First-principles data

r2SCAN meta-GGA gives rock-salt GaN (Fm-3m) (remark: without LO-TO splitting) a highest zone-center phonon frequency of 252 cm⁻¹. In experiments on GaN (F-43m), the highest zone-centre phonon is 552 cm⁻¹.
GGA-PBEsol predicts that RhPdAs (F-43m) (remark: without LO-TO splitting) has a highest zone-center phonon frequency of 225 cm⁻¹.
r2SCAN meta-GGA predicts that HfThBr8 (I-4m2) (lattice parameters set to HfThCl8 values) (remark: without LO-TO splitting) has a highest zone-center phonon frequency of 279 cm⁻¹.
GGA-PBEsol predicts that CdPb3S4 (R3m) (under 0.5 GPa pressure) (remark: without LO-TO splitting) has a highest zone-center phonon frequency of 284 cm⁻¹.